According to HSE06, perovskite potassium magnesium trifluoride (remark: without LO-TO splitting) has a highest optical phonon frequency at Γ of 443 1/cm. Experiment gives it a highest zone-centre phonon of 457 cm⁻¹ (at room temperature, by far-infrared reflectivity, on a single crystal).

At the r2SCAN level, Sn3Y5 (space group No. 193) shows a heat of formation of -0.87 eV/atom. As measured, Sn3Y5 (P63/mcm) has a formation enthalpy of -582.4 kJ/mol, or -0.7545 eV/atom (calorimetry).

At the PBE0 level, Ag2KPS4 (space group No. 121) shows a calculated minimum direct energy gap of 3.76 eV.

According to MACE-MPA-0 (a learned potential that was trained on PBE), at its own relaxed structure and not DFT's, corundum-type rhodium sesquioxide has a V/N of 10.9 Å³ per atom.

At the SCAN level, antifluorite disodium sulfide (space group No. 225) shows a V/N of 22.5 Å³ per atom. When Na2S (Fm-3m) is measured, the volume is 23.39 Å³/atom (diffraction).

According to HSE06+D3, orthorhombic cesium lead tribromide has a heat of formation of -1.43 eV/atom.

At the PBEsol level, V5Si3 (space group I4/mcm) shows a heat of formation of -0.64 eV/atom. Measurements on V5Si3 (I4/mcm) find a formation enthalpy of -401.7 kJ/mol.

At the BEEF-vdW level, strontium nitrate (space group No. 205) shows an elastic stiffness constant C33 of 35.8 GPa, an elastic stiffness constant C44 of 13.2 GPa and an elastic stiffness constant C66 of 13.2 GPa. Experiment gives it a C44 of 15.84 GPa (298 K).